Computed values

1. rock-salt CdS (space group Fm-3m), (110) surface, 5.7 Å film: HSE theoretical band-gap energy 0.00 eV [experimental value: bulk CdS (P63mc): band gap 2.42 eV (bulk)]
2. InAlO$_3$ (space group R3c), point defect Zn$_{\mathrm{Al}}$, site fraction 1/8: GGA-PBE total magnetization of the cell 1 μ_B, maximum local spin moment 0.090 μ_B
3. NiSi (0 1 0) (space group Pmmn), t$_{film}$ = 4.9 Å: AM05 theoretical band-gap energy 0.00 eV [experimental value: bulk NiSi (Pnma): band gap 0 eV (a metal, no gap)]
4. Ti$_2$MoWC$_2$N$_2$ (space group Pm): MACE-MPA-0 (machine-learned potential) TiWCN–TiMoCN mixing energy (P3m1 endmembers as reference) 3.555 meV per atom
5. Janus PtSSe (space group P3m1), freestanding sheet, 4-layer: DFT-LDA (remark: doubtful) WF 5.79 eV
6. TiTaC$_2$ (11$\bar{2}$0) (space group R$\bar{3}$m), t$_{film}$ = 6.2 Å: GGA-PBE ⟨d$_{NN}$⟩ 2.086 Å, film thickness (nucleus to nucleus) 4.639 Å, shortest interatomic distance 2.051 Å
7. ZrTiS2Se2 (space group P3m1), Br substituting for S (next to 3 Ti), 1 in 8: r²SCAN+D3(BJ) ΔE$_{sub}$ -0.20 eV
8. hexagonal HfB$_2$, neutral point defect V$_{\mathrm{B}}$, 24-atom host supercell: r²SCAN DOS within ~0.4 eV of E$_F$ 0.225 states/eV per atom
9. AgSnSe2 (space group R-3m): GGA-PBEsol DOS within ~0.4 eV of E$_F$ 0.278 states/eV per atom
10. SnGe2SeTe2 (space group P3m1), (11-20) surface, 4.2 Å film: PET-OMAD-S (machine-learned potential) specific surface energy 0.24 J m⁻²
11. SrCaTi$_2$O$_6$ (space group Fm$\bar{3}$m): PET-OMat-S+D3(BJ) (machine-learned potential) (remark: doubtful: the cell and its end members may not have kept one structure) SrTiO$_3$–CaTiO$_3$ mixing energy (Pm$\bar{3}$m endmembers as reference) 2.387 meV per atom
12. wurtzite GaP: HSE06+D3(BJ) theoretical band-gap energy 2.08 eV [experimental value: GaP (P63mc): band gap 2.19 eV (nanostructure, film, 10 K, photoluminescence excitation)]